| Formula | Space group | Case | Theory | Remark | Result | expt. |
|---|---|---|---|---|---|---|
| Mg2MnPN4 | Fmm2 | - | MACE-MPA-0 (machine-learned potential) | - | V/N 11 A^3/atom | - |
| Fe3Pt2PdNi6 | Pmm2, No. 25 | - | EAM (force field) | - | V/N 12 A^3/atom | - |
| ordered Ga0.2Al0.8N | I-4, No. 82 | ε = +3% along [110], all other strain components zero | DFT (PBEsol) | without LO-TO splitting | highest optical phonon frequency at Γ 694 cm^-1 | - |
| ordered In0.5Ga0.5Se0.875Te0.125 | P3m1, No. 156 | - | HSE06+D3(BJ) | - | computed minimum direct energy gap 0.910 eV | - |
| TaCoNi2 | Amm2 | - | SevenNet-l3i5 (machine-learned potential) | - | V/N 12 A^3/atom | - |
| TiTa | Pmmn, No. 59 | constrained to the TiMo lattice | MS1 | - | density of states N(E) averaged over approximately E_F ± 0.2 eV 1.411 states/eV per atom | - |
| In2NP | P4/nmm, No. 129 | at 2 gigapascals | PET-MAD-S 1.6 (machine-learned potential) | - | V/N 18 A^3/atom | - |
| 33R-SiC | - | (10-10)-plane biaxial strain: +2.4%, cell clamped out of plane | DFT (PBEsol) | - | CBM effective mass 0.49 m_e | unstrained SiC (phase not stated): electron mass 0.6 m_e (mean value) |
| Mg2HfZrSb4 | P2/m | - | DFT (r2SCAN) | - | volumetric mass density 6.518 g cm⁻³; ⟨d_NN⟩ 2.935 Å; a-axis length 7.145 Å; unit-cell edge length b 4.110 Å; c lattice constant 7.375 Å; conventional unit cell angle β 108.7 degrees | - |
| C4H5N3O5 | P-1, No. 2 | biaxial ε_∥ = +1.5%, (001) plane | HSE06+D3 | - | V/N 10 A^3/atom | unstrained C4H5N3O5 (P-1): volume 9.84 Å³/atom (170 K, diffraction) |
| ScB3N4 | Cm, No. 8 | - | HLE17 | doubtful | CBM effective mass 0.84 m_e | - |
| ordered AlP0.5Sb0.5 | P3m1, No. 156 | constrained to the Ga2PSb lattice | DFT (r2SCAN) | - | C33 154.5 GPa; C44 30.87 GPa; Poisson's ratio (Voigt–Reuss–Hill average) 0.272; longitudinal wave speed c_L in a polycrystal 5.941 km s⁻¹; isotropic aggregate V_S 3.326 km s⁻¹; Θ_D (elastic) 379.9 K | - |